DFT results

Cd1 F7 Ni2 (C2/c) by r2SCAN+U => E_f -2.15 eV/atom
potassium trifluorocobaltate(II) (Pm-3m) by r2SCAN+U => density 3.84 g/cm3, signed distance to the hull of all other phases (positive above) -28 meV atom⁻¹; vs measured: KCoF3 (perovskite, Pm-3m): density 3.82 g/cm³
B4 Mn3 Mo1 (Pmm2) by r2SCAN meta-GGA => V/N 9.0 Å3/atom
RaSr2Br6 (P-3m1) by r2SCAN+rVV10 => E_f -2.42 eV/atom
ordered Na0.5Li0.5OsO3 (R32) by r2SCAN meta-GGA => magnetization M 0.00 μB per atom
Ca3 Pb1 (Pm-3m) by r2SCAN meta-GGA => magnetization M 0.00 μB per atom
iron monosulfide (R32) by r2SCAN meta-GGA => maximum magnetic moment on an individual atom 3.18 Bohr magnetons, magnetisation μ0M 0.00 T, magnetic energy difference ΔE = E_other − EFM (lowest-energy other order) -275 meV per magnetic atom; vs measured: FeS (P-62c): ordered moment 3.21 μB (for Fe)
K5Nb(CN)8 (I-4) by r2SCAN meta-GGA => calculated minimum direct band gap 2.00 eV
dithulium trisulfide (P-1) by HSE06 hybrid DFT (remark: 4f levels left out) => calculated minimum direct band gap 3.23 eV
Co5 Pt11 Sn2 (Cmmm) by DFT (PBE) => maximum magnetic moment on an individual atom 2.23 Bohr magnetons, magnetisation μ0M 0.20 T, abs((N_↑ − N_↓)/(N_↑ + N_↓)) at EF 28 %, magnetic energy difference ΔE = E_other − EFM (lowest-energy other order) -3 meV per magnetic atom
Li5Nb3O6F3 (P-62m) by r2SCAN meta-GGA => density 4.57 g/cm3, signed distance to the hull of all other phases (positive above) 48 meV atom⁻¹, E_coh 5.55 eV/atom, total density of states (TDOS) at EF 0.13 per eV per atom
Au1 Pt1 V6 (Pm-3), spin polarisation off by r2SCAN meta-GGA => K0 221 GPa
GdZrN2 (R-3m) by DFT (PBE) => V/N 13.5 Å3/atom
CoNi4Zn2Al3 (P4/mmm) by r2SCAN meta-GGA => E_f -0.48 eV/atom
Cs1 O5 Ti2 Tl1 (Cm) by HSEsol => V/N 16.8 Å3/atom
B2 Ir5 Sc2 Si1 (P4/mbm) by DFT (PBE) => density 13.71 g/cm3, signed distance to the hull of all other phases (positive above) -91 meV atom⁻¹, E_coh 7.05 eV/atom, total density of states (TDOS) at EF 0.25 per eV per atom
Ca1 Mn4 Ni3 O12 (R3) by r2SCAN meta-GGA => maximum magnetic moment on an individual atom 2.49 Bohr magnetons, magnetisation μ0M 0.36 T, magnetic energy difference ΔE = E_other − EFM (lowest-energy other order) -83 meV per magnetic atom
Au3 Cs5 Pt1 (Aea2) by HSE06 hybrid DFT => calculated bandgap energy 1.92 eV
Li1 Pd3 (Pm-3m) by DFT (PBE) => density 9.26 g/cm3, signed distance to the hull of all other phases (positive above) -4 meV atom⁻¹, E_coh 3.45 eV/atom, total density of states (TDOS) at EF 1.14 per eV per atom
Au7 Rb3 (Cmmm) by r2SCAN meta-GGA => magnetization M 0.00 μB per atom
ordered LiIn0.5Al0.5Sn (P-4m2) by r2SCAN meta-GGA => E_f -0.26 eV/atom
Cr1 H4 Na1 (P21) by r2SCAN meta-GGA => maximum magnetic moment on an individual atom 2.15 Bohr magnetons, magnetisation μ0M 0.00 T, magnetic energy difference ΔE = E_other − EFM (lowest-energy other order) -32 meV per magnetic atom
Ba1 Ni1 Ru1 Sb2 (P4/nmm) by r2SCAN meta-GGA => density 7.52 g/cm3, signed distance to the hull of all other phases (positive above) 46 meV atom⁻¹, E_coh 4.16 eV/atom, total density of states (TDOS) at EF 0.67 per eV per atom
Fe1 Ni1 O6 Sr2 (Fm-3m) by r2SCAN+U => maximum magnetic moment on an individual atom 3.23 Bohr magnetons, magnetisation μ0M 0.49 T, abs((N_↑ − N_↓)/(N_↑ + N_↓)) at EF 21 %, magnetic energy difference ΔE = E_other − EFM (lowest-energy other order) 122 meV per magnetic atom; vs measured: SrFe0.5Ni0.5O3 (alloy, Pm-3m): saturation moment per atom 0.36 μB (5 K, SQUID magnetometry)